antiferrodistortive TiSrO3 was studied in rev-vdW-DF2, where its net moment equals 0.00 μB per atom.
Within r2SCAN+rVV10, monoclinic BiPO4 (P21/m, #11) is found to have a computed least direct gap of 4.71 eV.
Within r2SCAN+rVV10, the (010) surface of Tl3SbO3 (P21/c) is found to have a semilocal ionisation energy of 4.90 eV and a semilocal electron affinity of 2.94 eV.
Within r2SCAN+rVV10, ZnNiF6 (P42nm) is found to have a density of 4.41 g/cm³, an energy above competing phases of 14 meV/atom and a cohesive energy of 3.56 eV/atom.
Within VASP (PBEsol, Makov-Payne), threefold-coordinated F next to Ti in HfO2 at Δμ(O) = −3 eV is found to have a depth of the first electron of 1.13 eV, a relaxation energy of the first electron of 0.801 eV and a binding energy of 0.0506 eV.
tetragonal Pd4CdTb8Ba3O20 (P4/n, #85) was studied in r²SCAN, where its volume equals 13.9 Å³ per atom.
Within our DFT code (PBEsol), SiO2: α-quartz with 1 O, 1 P and 3 H added, and 1 Si removed, in charge state +1, structure a8c94d is found to have an energy from the start of -0.81 eV.
Within r²SCAN, orthorhombic TlLi3Cs2O4 (Ibam, #72) is found to have a net moment of 0.00 μB per atom.
cubic Tc2VTi (Fm-3m, #225) was studied in r2SCAN+rVV10, where its net moment equals 0.00 μB per atom.
Within r2SCAN+rVV10, orthorhombic CdP2H6I2 (Imma, #74) is found to have a volume of 19.6 Å³ per atom.
orthorhombic Bi4Sm2O9 (P21212, #18) was studied in r²SCAN (remark: 4f moments left out), where its net moment equals 0.00 μB per atom.
cubic InMgF3 (Pm-3m, #221) was studied in r2SCAN+rVV10, where its net moment equals 0.00 μB per atom.
Within the study of doping limits (r2SCAN, against HSE06's band edges), rhombohedral RhBO3 (R-3c, #167) is found to have a n-type doping limit below the conduction-band bottom of -0.25 eV and a p-type doping limit above the valence-band top of -1.34 eV.
Within r²SCAN, the (201) surface of NiPtGe (P4/nmm) (no spin) is found to have a surface energy of 1.22 J/m².
the H3CO-Si(O)(O)-Si-Cl dimer structure (ε = −0.5%) was studied in GGA-PBE, where its strain and crowding energy equals 0.75 eV per dimer and its ionisation energy equals 4.49 eV.
niobium-doped WS2 with a dopant concentration of 10^20.5 cm⁻³, annealed at 425 °C after growth at 1100 °C, an anion share of 0.75 and a hydrogen partial pressure of 10^−3.5 bar was studied in HSE06 defect energies in mass action (remark: hydrogen from H2 or its compound with the anion, whichever gives it the lower chemical potential), where its log10 of the holes per cm³ equals 20.50, its log10 of the solubility per cm³ equals 20.63 and its supersaturation equals -0.0888 eV.
Within r²SCAN, trigonal Ta2BaO6 (P-31m, #162) is found to have an energy of formation of -3.27 eV per atom.
Within r2SCAN+rVV10, the (1 1 1) surface plane of tetragonal CaBaSbH (P4/nmm, #129) is found to have a surface energy of 0.55 J/m².
Within an optimally tuned hybrid (PBE-based), orthorhombic SnTiY2O7 (Imma, #74) is found to have a tuned share of exact exchange at short range of 22.5 % and a spread of the Wannier function that it's tuned on of 1.18 Å².
Within our DFT code and PySCF (periodic CASCI), Cr(III)-doped Cs2NaInF6 pressurized to 6 GPa is found to have a ²E level of 1.937 eV, a ⁴T2 absorption of 1.880 eV, a Stokes shift of ⁴T2 of 0.462 eV and an emission energy of 1.418 eV.
trigonal GaTeCl (P3m1, #156) was studied in r2SCAN+rVV10, where its energy of formation equals -0.84 eV per atom.
Within r²SCAN, wurtzite GaP (P63mc, #186) is found to have a volume of 20.3 Å³ per atom. As measured, GaP (F-43m) has a volume of 20.24 Å³/atom (diffraction).
Within r²SCAN, orthorhombic AlGaFe3B3 (Pmma, #51) is found to have an energy of formation of -0.23 eV per atom.
Within vdW-DF-cx, tetragonal SrTl2F4 (I4/mmm, #139) is found to have a volume of 19.7 Å³ per atom.
ErVO4 (I41/amd) was studied in r²SCAN (remark: 4f levels left out), where its computed band gap equals 3.33 eV.
Within r2SCAN+rVV10, trigonal SnZrBr6 (P312, #149) is found to have a volume of 33.7 Å³ per atom.
(Cd, Te)-codoped GaSe (10^17.55 and 10^20.5 cm⁻³, respectively) grown at 800 °C and an anion share of 1 was studied in VASP (PBEsol), where its log10 of the holes per cm³ equals 17.41, its log10 of the compensating charge per cm³ equals 16.34 and its supersaturation equals -0.136 eV.
trigonal ThLa2Na3 (P-3m1, #164) was studied in r²SCAN, where its net moment equals 0.00 μB per atom.
Within r²SCAN, K2NiF4-type CdCs2Cl4 (I4/mmm, #139) is found to have a computed least direct gap of 4.22 eV.
Within r²SCAN, cubic Ca2NH (Fd-3m, #227) is found to have an energy of formation of -0.94 eV per atom.
Within r²SCAN, orthorhombic Ni2Co2GdB (Cmm2, #35) is found to have a density of 9.07 g/cm³, an energy above competing phases of 59 meV/atom, a cohesive energy of 5.11 eV/atom and a states at Fermi level of 0.78 per eV per atom.
Within r2SCAN+rVV10, trigonal AlSrBaGe (P3m1, #156) is found to have a volume of 36.7 Å³ per atom.